Within PBEsol, a neutral Sn-site vacancy (V_Sn) in C2 Si1 Sn1 (space group P-4m2) (32-atom host supercell) is found to have a calculated widest gap near the Fermi level of 0.940 eV and a calculated gap between filled and empty levels of 0.122 eV.
Within LAK, C substituting for N (next to 3 Sc and 3 Y) in YScN2 (space group C2/m) (8.33% C) (remark: doubtful: the moment doesn't fit the electron count, so bands are partly filled on this k-mesh) is found to have a calculated widest gap near the Fermi level of 0.215 eV and a calculated gap between filled and empty levels of 0.000 eV.
zinc metagermanate ilmenite was studied in HSE06@PBE, where its calculated widest gap near the Fermi level equals 4.243 eV and its calculated gap between filled and empty levels equals 4.243 eV.
Within B3LYP, β-gallium sesquiselenide (space group Cc) is found to have a calculated widest gap near the Fermi level of 2.199 eV and a calculated gap between filled and empty levels of 2.199 eV. In experiments on it, the band gap is 1.96 eV (β, 300 K, indirect, electroabsorption).
Within HSE06, a neutral Sc-site vacancy (V_Sc) (site 1 of 2) in Al1 N4 Sc3 (space group Pmmm) (+0.75% biaxial strain in the (100) plane (cubic {110}), 32-atom supercell) (remark: doubtful: the moment doesn't fit the electron count, so bands are partly filled on this k-mesh) is found to have a calculated widest gap near the Fermi level of 1.464 eV, a calculated gap between filled and empty levels of 0.000 eV, a net spin moment of the cell of 0.749 μB and a largest spin moment on one atom of 0.103 μB.
Within HSE06, Cd substituting for Sc in LuScSi2O7 (space group C2) (1 in 4) is found to have a calculated widest gap near the Fermi level of 5.665 eV, a calculated gap between filled and empty levels of 0.108 eV, a net spin moment of the cell of 1 μB and a largest spin moment on one atom of 0.190 μB.
Within HSE06@PBE, substitutional C on the N site (C_N) (next to 1 Ge and 2 Si) in Ge3 N8 Si3 (space group R3) (6.25% C-doped) (remark: doubtful) is found to have a calculated widest gap near the Fermi level of 2.214 eV.
Within PBEsol, Sn3GeSi2N8 (space group Pm) is found to have a calculated widest gap near the Fermi level of 1.154 eV and a calculated gap between filled and empty levels of 1.154 eV.
cubic SrTiO3 (space group Pm-3m) was studied in PBE, where its calculated widest gap near the Fermi level equals 1.914 eV and its calculated gap between filled and empty levels equals 1.914 eV. Measurements on SrTiO3 (Pm-3m) find a band gap of 3.3 eV (perovskite).
Within HSE06, Pb substituting for Ba in BaCaTi2O6 (space group Amm2) (1 in 4) is found to have a calculated widest gap near the Fermi level of 3.745 eV and a calculated gap between filled and empty levels of 3.745 eV.
A neutral C vacancy in dolomite CaMgC2O6 (space group R-3) (40-atom cell) was studied in LDA, where its calculated widest gap near the Fermi level equals 3.061 eV and its calculated gap between filled and empty levels equals 0.000 eV.
Se1 Te1 Zn2 (space group P-4m2) was studied in PBE, where its calculated widest gap near the Fermi level equals 1.046 eV and its calculated gap between filled and empty levels equals 1.046 eV. As measured, ZnSe0.5Te0.5 (alloy, F-43m) has a band gap of 2.3 eV.
Within HSE06, Pd1 S1 Se1 (space group P21/c) is found to have a calculated widest gap near the Fermi level of 0.707 eV and a calculated gap between filled and empty levels of 0.707 eV. Measurements on Pd1 S1 Se1 (PdS2 type) find a band gap of 0.65 eV.
potassium metaniobate (KNbO3) (space group Amm2) was studied in HSE06@PBE, where its calculated widest gap near the Fermi level equals 3.945 eV and its calculated gap between filled and empty levels equals 3.945 eV.
Within r2SCAN, substitutional Br on the Se site (Br_Se) (site 1 of 2) in Mg2 S1 Se1 (space group R3m) (on 1 of 8 sublattice sites) is found to have a calculated widest gap near the Fermi level of 3.088 eV and a calculated gap between filled and empty levels of 0.000 eV.
Bi substituting for Sn in Pb2SnO4 (space group P42/mbc) (1 in 4) was studied in PBEsol, where its calculated widest gap near the Fermi level equals 1.272 eV and its calculated gap between filled and empty levels equals 0.000 eV.
Within HSEsol, GaAlN2 (space group P3m1) is found to have a calculated widest gap near the Fermi level of 4.041 eV and a calculated gap between filled and empty levels of 4.041 eV.
Within HSE06@PBE, a neutral C-on-Si antisite defect (C_Si) (site 4 of 5) in C6 Si5 Sn1 (space group P3m1) (36-atom host supercell) is found to have a calculated widest gap near the Fermi level of 1.423 eV and a calculated gap between filled and empty levels of 1.423 eV.
A neutral Pb vacancy (site 2 of 2) in Pb2ZrTiO6 (space group P4mm) (30-atom cell) was studied in HSE06, where its calculated widest gap near the Fermi level equals 1.685 eV and its calculated gap between filled and empty levels equals 1.393 eV.
Within HSE06, Zn substituting for Al in AlBN2 (space group P3m1) (1 in 9) is found to have a calculated widest gap near the Fermi level of 4.586 eV, a calculated gap between filled and empty levels of 0.000 eV, a net spin moment of the cell of 1 μB and a largest spin moment on one atom of 0.158 μB.
Within PBEsol, C2 Si1 Ti1 (space group R3m) is found to have a calculated widest gap near the Fermi level of 1.232 eV and a calculated gap between filled and empty levels of 1.232 eV.
Within PBE, substitutional Sb on the Cd site (Sb_Cd) in cadmium thiogallate (CdGa2S4) (on 1 of 5 sublattice sites) is found to have a calculated widest gap near the Fermi level of 1.191 eV and a calculated gap between filled and empty levels of 0.378 eV. In the lab, undoped CdGa2S4 (I-4) shows a band gap of 3.44 eV.
boron subphosphide (B6P) (space group R-3m) was studied in HSE06+D3(BJ), where its calculated widest gap near the Fermi level equals 3.223 eV and its calculated gap between filled and empty levels equals 3.223 eV. Measurements on it find a band gap of 3.4 eV (rhombohedral, 298 K, indirect).
Se substituting for N (site 2 of 6) in AlB5N6 (space group Cm) (1 in 18) was studied in HSE06@PBE, where its calculated widest gap near the Fermi level equals 1.656 eV, its calculated gap between filled and empty levels equals 1.656 eV, its net spin moment of the cell equals 1 μB and its largest spin moment on one atom equals 0.115 μB.